DFT results

V3Pt5C2 (space group P4/mbm) | PBE | cell length a 9.939 Å | c 2.746 Å
PbSiGe2 (space group P-4m2) | PBEsol | cell length a 4.152 Å | c 6.005 Å | crystal density 6.104 g cm⁻³ | mean nearest-neighbour distance 2.512 Å
LiBO2 (space group P21/c), -0.75% uniaxial strain along [001] | PBEsol | cell length a 5.860 Å | b-axis length 4.369 Å | c 6.357 Å | crystal density 2.247 g cm⁻³ | mean nearest-neighbour distance 1.498 Å | minimum first-shell distance around Li 1.931 Å [lab value: LiBO2 (monoclinic, infinite BO2 chains, P21/c): a = 5.853, b = 4.346 Å (single crystal, P2_1/c setting, single-crystal XRD, on the paper's own axes); unstrained LiBO2 (P21/c): density 2.18 g/cm³]
BeCd$_{3}$S$_{2}$Se$_{2}$ (space group P3m1), +1% (11-20) biaxial strain | PBEsol | cell length a 4.047 Å | c 13.59 Å | crystal density 4.951 g cm⁻³ | mean nearest-neighbour distance 2.412 Å | minimum first-shell distance around S 2.080 Å | longest S bond length in the first coordination shell 2.521 Å